Simulation summary

Formula  Space group  Case  expt.  Theory  Calculated minimum direct energy gap [eV]
2H-ScCuO2  P63/mmc  -1% uniaxial strain along [1-100]  unstrained ScCuO2 (3-layer polytype, R-3m): optical gap = 3.88 eV (powder, UV-vis absorption spectra)  HSE06  3.731
MgCdSn2P2As2  P1  +3% uniaxial strain along [100]  -  r2SCAN  0.799